At the MACE-MPA-0 (machine-learned potential) level, α-Ti3C2Si (+2.4% (0001) biaxial strain) shows an energy relative to the unstrained cell of 18.53 meV/atom and a mean in-plane stress, positive in tension of 9.705 GPa.

At the r²SCAN level, InNbO4 (space group P-4m2) shows a theoretical band gap of 2.39 eV.

At the PBE+D3(BJ) level, WMoS4 (space group P-3m1) shows a volume of 17.4 Å³ per atom.

According to GGA-PBEsol, TaVWC2 (space group R3m) has an energy of formation of -0.41 eV per atom.

According to GGA-PBE, rock-salt NbC (space group Fm-3m) has a volume of 11.4 Å³ per atom. As measured, it has a volume of 11.16 Å³/atom (diffraction).

According to AM05, alpha-NaS has an energy of formation of -0.86 eV per atom. Measurements on it find a formation enthalpy of -94.9 kcal/mol for Na2S2 (298 K).

At the PET-OMAD-S (machine-learned potential) level, BaHfPt2 (space group Amm2) shows a volume of 25.1 Å³ per atom.

At the PBE+D3 level, H-LaBO3 (-2% strain applied along the [001] axis) shows a volume of 12.7 Å³ per atom. In experiments on unstrained LaBO3 (P21/m), the volume is 12.86 Å³/atom (diffraction).